compound & symmetry & method & calculated energy band gap [eV] & measured \\
\hline
CsK$_2$AgCl$_4$ & Cmcm & r2SCAN+rVV10 & 3.80 & - \\
Pd$_2$HfSi & Cmcm & hybrid DFT (HSE06) & 0.00 & - \\
Ta$_4$Nb$_5$V & P4/mmm & DFT (r2SCAN) & 0.00 & - \\
InGa$_2$CrSe$_6$ & C2/c & hybrid DFT (HSE06) & 1.18 & - \\
barium hexafluorozirconate (BaZrF$_6$) & R-3m & hybrid DFT (HSE06) & 8.79 & - \\
AgBiTeSe & P6$_3$mc & hybrid DFT (HSE06) & 1.29 & - \\
KLi$_2$ScCl$_6$ & R3 & hybrid DFT (HSE06) & 5.66 & - \\
Na$_3$NiIn$_2$O$_6$ & C2/m & r2SCAN+U & 0.73 & - \\
V$_2$MoO$_6$ & P4$_2$/mnm & hybrid DFT (HSE06) & 0.00 & - \\
1H-CaAlSi & P-6m2 & DFT (r2SCAN) & 0.00 & band gap = 0 eV (a metal, no gap) \\
BiPdPtO$_6$ & P-31c & hybrid DFT (HSE06) & 0.00 & - \\
InUBr5 & C2/c & r2SCAN+U & 1.58 & - \\
ZrI$_2$Br & Ama2 & hybrid DFT (HSE06) & 0.60 & - \\
CsCu2I2Br & P21/m & r2SCAN+rVV10 & 2.22 & - \\
K$_3$SrNi$_2$F$_9$ & P-3m1 & hybrid DFT (HSE06) & 6.52 & - \\
ULi$_2$Cl$_5$ & #59 & r2SCAN+U & 2.30 & - \\
EuMgRuH$_6$ & F-43m & hybrid DFT (HSE06) & 1.59 & - \\
magnesium metasilicate (MgSiO$_3$) & Pna2$_1$ & hybrid DFT (HSE06) & 6.76 & MgSiO3 (enstatite, Pbca): band gap = 8.8 eV (300 K, normal-incidence specular reflectance) \\
NiGa$_2$GeO$_6$ & C2/c & hybrid DFT (HSE06) & 3.58 & - \\
C$_6$H$_{16}$Br$_2$GeP$_2$ & C2/c & hybrid DFT (HSE06) & 4.32 & - \\
C$_{14}$H$_7$Cl$_2$FN$_2$O$_3$ & P-1 & hybrid DFT (HSE06) & 3.20 & - \\
AcSnSbO$_6$ & P-31c & DFT (r2SCAN) & 3.76 & - \\
Cs2CeMg3Cl12 & R-3m & r2SCAN+rVV10 & 0.96 & - \\
C$_{11}$H$_{15}$NO & P-1 & hybrid DFT (HSE06) & 5.02 & - \\
RbAuSe2S & C2/c & hybrid DFT (HSE06) & 2.10 & - \\
BaCoRuO6 & P312 & hybrid DFT (HSE06) & 1.11 & - \\
In3SiF7 & Cm & hybrid DFT (HSE06) & 2.58 & - \\
Tl$_2$AgCuCl$_6$ & I4/mmm & hybrid DFT (HSE06) & 0.00 & - \\
AgScS$_2$ & P3m1 & DFT (r2SCAN) & 1.83 & - \\
Co$_3$O$_2$F$_4$ & P-1 & hybrid DFT (HSE06) & 1.44 & - \\
Na2PdS2 & Immm & hybrid DFT (HSE06) & 1.63 & - \\
SrTl$_2$Po$_2$ & R-3m & hybrid DFT (HSE06) & 1.33 & - \\